{"formula": "tetragonal ZrNbSn", "sg": "I4/mmm", "xc": "DFT (r2SCAN)", "magnetic moment [μB/atom]": 0.00}
{"formula": "monoclinic YInS₃", "sg": "P2₁/m", "xc": "r²SCANh", "formation energy [eV/atom]": -1.57}
{"formula": "rhombohedral LiErS₂", "sg": "R-3m", "xc": "r²SCAN+rVV10", "bulk modulus [GPa]": 56}
{"formula": "D023 HfAl₃", "xc": "revTPSS", "volume [Å³/atom]": 16.8}
{"formula": "hexagonal Ba₃MnN₃", "sg": "P6₃/m", "xc": "DFT (r2SCAN)", "formation energy [eV/atom]": -0.82}
{"formula": "Li2Ta4O11", "sg": "R-3c", "xc": "DFT (r2SCAN)", "magnetic moment [μB/atom]": 0.00}
{"formula": "hexagonal NaBeP", "sg": "P6₃/mmc", "xc": "a learned potential, harmonic, on a structure that the potential relaxed and DFT didn't", "lowest optical phonon at Γ (negative if imaginary) by a learned potential [cm⁻¹]": 106, "highest phonon at Γ without the LO shift by a learned potential [cm⁻¹]": 661, "lowest phonon among the waves that double the cell (negative if imaginary) by a learned potential [cm⁻¹]": 63, "most imaginary phonon (negative, or 0 if there is none) by a learned potential [cm⁻¹]": 0, "top of the phonon spectrum by a learned potential [cm⁻¹]": 720, "mean phonon frequency by a learned potential [cm⁻¹]": 313}
{"formula": "hexagonal MoNiP", "sg": "P-62m", "xc": "DFT (r2SCAN)", "volume [Å³/atom]": 12.1, "expt.": "volume 12.24 Å³/atom (diffraction)"}
{"formula": "orthorhombic CuPS", "sg": "Pnma", "case": "(100) facet", "xc": "DFT (r2SCAN)", "work function [eV]": 4.39}
{"formula": "monoclinic Ba₂PaBi₃", "sg": "C2/m", "case": "element: N", "xc": "the filling of voids (a learned potential's choice of filling)", "N atoms taken up per formula unit": 1}
{"formula": "hexagonal RbAuTe", "sg": "P6₃/mmc", "xc": "r²SCAN+rVV10", "shear modulus [GPa]": 18, "Young's modulus [GPa]": 45}
{"formula": "NaLi3(NH2)4", "sg": "I-4", "xc": "r²SCAN+rVV10", "magnetic moment [μB/atom]": 0.00}
{"formula": "TeCl", "sg": "C2/m", "xc": "derived from diffusion Monte Carlo on cohesion (with LDA's fixed nodes) and from the RPA on formation and cohesion (on r²SCAN's orbitals)", "shortfall of the RPA's cohesive energy [eV per atom]": 0.12}
{"formula": "cubic CaLa₁₂Ni₆", "sg": "Im-3", "xc": "DFT (r2SCAN)", "density [g/cm³]": 6.07, "energy above competing phases [meV/atom]": 22, "cohesive energy [eV/atom]": 4.24, "states at Fermi level [per eV per atom]": 1.33}
{"formula": "monoclinic Ba₂CoO₄", "sg": "P2₁/c", "xc": "r²SCAN+U", "magnetic moment [μB/atom]": 0.00}
{"formula": "β-Ti₃Au", "case": "(211) facet", "xc": "DFT (r2SCAN)", "work function [eV]": 3.73}
{"formula": "hexagonal TaAu₂", "sg": "P6/mmm", "xc": "derived from VASP (r²SCAN) and from the RPA on formation and cohesion (on r²SCAN's orbitals)", "disagreement between the RPA's formation energy and the functional's [eV per atom]": 0.006}
{"formula": "rhombohedral AlSiSe", "sg": "R-3m", "xc": "DFT (r2SCAN)", "bulk modulus [GPa]": 28}
{"formula": "trigonal AgAsTeO₆", "sg": "P-31c", "xc": "DFT (r2SCAN)", "formation energy [eV/atom]": -0.99}
{"formula": "Li2PtGa", "sg": "F-43m", "case": "(110) surface", "xc": "DFT (r2SCAN)", "work function [eV]": 3.80}
{"formula": "tetragonal BaInAlTe₄", "sg": "P4/nbm", "xc": "r²SCAN+rVV10", "formation energy [eV/atom]": -1.01}
{"formula": "orthorhombic GdScO₃", "xc": "DFT (r2SCAN)", "formation energy [eV/atom]": -3.81}
{"formula": "rhombohedral Zn₃Al₂S₆", "sg": "R3", "xc": "DFT (r2SCAN)", "formation energy [eV/atom]": -1.10}
{"formula": "rhombohedral KZn₄P₃", "sg": "R-3m", "xc": "LAK", "volume [Å³/atom]": 20.6, "expt.": "volume 20.19 Å³/atom (200 K, diffraction)"}